Calculated properties

According to r²SCAN, delta′-NbN [P6_3/mmc, no. 194] (+1.6% uniaxial strain along [1-100]) has an average strain perpendicular to the loading direction of -0.511 %.
At the rev-vdW-DF2 level, FeTe [Cmme, no. 67] shows a mass density of 6.978 g/cm³, a mean distance to the closest neighbouring atom of 2.532 Å, an a of 5.185 Å, a b of 5.364 Å, a c lattice constant of 6.278 Å and a mean bond length between the Te site and its 4 nearest neighbours of 2.532 Å. When FeTe (P4/nmm) is measured, the density is 6.8 g/cm³.
According to r²SCAN, HfMo2N3 [P63/mmc] (+1% biaxial strain in the (11-20) plane) has a c lattice constant of 17.38 Å, a mass density of 10.66 g/cm³, a mean distance to the closest neighbouring atom of 2.213 Å, a minimum first-shell coordination distance d_min of Hf of 2.254 Å, a longest Hf bond length in the first coordination shell of 2.260 Å and a lattice strain Δd/d_0 of the (11-20) planes of -0.747 %.
According to PBE, NbMoIr6 [P-6m2, no. 187] (at 2.5 GPa) has a density of states N(E) averaged over approximately E_F ± 0.2 eV of 0.462 states/eV per atom.
At the GFN1-xTB (tight binding) level, α-PbO2-type TiO2 shows a volume of 9 Å³/atom. Measurements on TiO2 (P42/mnm) find a volume of 10.38 Å³/atom (diffraction).
At the PBE+D3(BJ) level, ordered AlAs0.5Sb0.5 [P3m1, no. 156] (+2% uniaxial strain along [0001]) shows a hole effective mass m_h* harmonically averaged over directions of 0.219 m₀, an E_strain of 3.741 meV/atom and a uniaxial stress (tension positive) of 2.321 GPa.
According to revPBE, Ni2SeO [P4/mmm] has a calculated electronic band gap of 0.0 eV.
At the r²SCAN+D4 level, BiS2 [C2/m, no. 12] shows a calculated E_g^dir of 1.581 eV.
At the PBE0@PBE level, NaPdPSe4 [I4/mcm] (-1.5% biaxial strain in the (100) plane) shows a calculated E_g^dir of 2.791 eV.
At the PBEsol level, ordered Sn0.5Ge0.5Te [R-3m, no. 166] shows a volume of 28 Å³/atom.
At the PBE level, Li3Cd [Fm-3m] (remark: without LO-TO splitting) shows an ω_max(Γ) of 343 cm⁻¹.
According to PET-OMat-S (machine-learned potential), Ga3As3N8 [Pm, no. 6] has a lowest ω_opt(Γ) (< 0 if imaginary) of 71.29 cm⁻¹.
According to WC, Ag2Cu2Al3 [I4mm, no. 107] (+1% biaxial strain in the (001) plane) has a density of states N(E) averaged over approximately E_F ± 0.2 eV of 0.219 states/eV per atom.
At the SevenNet-l3i5 (machine-learned potential) level, Li2HfMoO6 [R-3, no. 148] shows a volume of 11 Å³/atom.
According to r²SCAN, NaCl-type LaAs (at 1 GPa) (remark: without LO-TO splitting) has an ω_max(Γ) of 126 cm⁻¹.
According to PET-OMat-S (machine-learned potential), Zn7Se2Te5 [R3m, no. 160] (-2.4% biaxial strain in the (0001) plane) has an E_strain of 10.19 meV/atom and an average in-plane stress (tensile positive) of -2.517 GPa.
At the SCAN level, TlAlF4 [I4/mcm, no. 140] (+1.5% biaxial strain in the (110) plane) shows a calculated electronic band gap of 4.5 eV.
At the PW91 level, MoCoSi [P-62m, no. 189] shows a density of states N(E) averaged over approximately E_F ± 0.2 eV of 1.112 states/eV per atom.
At the LAK level, Ag5NiSn2 [Pmm2] (+2.4% uniaxial strain along [001]) shows a volume of 20 Å³/atom.
According to MACE-MPA-0 (machine-learned potential), PbBi2Te4 [I-4m2, no. 119] has a volume of 37 Å³/atom.
At the MACE-MPA-0 (machine-learned potential) level, Ti3W3Al2C4 [P3m1, no. 156] shows a B_0 of 235 GPa.
According to PBEsol, Ga4PAs3 [Pmm2] has a volume of 22 Å³/atom.
According to PBE+D3, Na2AuP [Cmcm, no. 63] has a volume of 21 Å³/atom.
According to PBE, Co3Pd5Ni2 [P3m1, no. 156] (at 2.5 GPa) has a density of states N(E) averaged over approximately E_F ± 0.2 eV of 1.336 states/eV per atom, a spin polarisation in the vicinity of the Fermi level of -67.56 % and a largest local spin magnetic moment μ_spin of 2.004 μ_B.
At the PBE level, W2MoSi6 [C2/m, no. 12] (+2.4% uniaxial strain along [001]) shows a volume of 14 Å³/atom.
According to PBE, TaNbO5 [Pmn2_1, no. 31] (+1.6% biaxial strain in the (001) plane) has an a of 3.922 Å, a b of 4.014 Å, a c lattice constant of 12.89 Å, a mass density of 5.791 g/cm³, a mean distance to the closest neighbouring atom of 1.883 Å and a minimum first-shell coordination distance d_min of Ta of 1.836 Å.
At the PBEsol level, CrO [P42/mmc] (+1.6% biaxial strain in the (001) plane) shows a largest local spin magnetic moment μ_spin of 3.058 μ_B, an E_strain of 1.466 meV/atom and an average in-plane stress (tensile positive) of 1.577 GPa.
At the PET-MAD-S 1.6 (machine-learned potential) level, SbAl5P3As3 [Cm] shows a lowest ω_opt(Γ) (< 0 if imaginary) of 48.99 cm⁻¹.
According to LDA, La3Ti2FeO9 [P4/mmm] (at 16 GPa) has an a of 3.775 Å, a c lattice constant of 11.14 Å, a mass density of 7.447 g/cm³ and a mean distance to the closest neighbouring atom of 2.004 Å.
At the PBE+U level, Bi2RuFeO6 [R3, no. 146] shows a total magnetic moment per atom of 0.5 μB/atom.
According to PBE, ordered TiVSi1.5Ge0.5 [Pm, no. 6] (+2% uniaxial strain along [010]) has a volume of 14 Å³/atom.
According to PET-OMAD-S (machine-learned potential), In3P2As [P3m1] has an isotropic shear modulus μ (Hill approximation) of 28.64 GPa, a Young's modulus E in the Hill approximation of 74.32 GPa, an elastic stiffness constant C11 of 106.8 GPa, an elastic stiffness constant C12 of 42.35 GPa, an elastic stiffness constant C13 of 34.75 GPa and an elastic stiffness constant C33 of 112.7 GPa.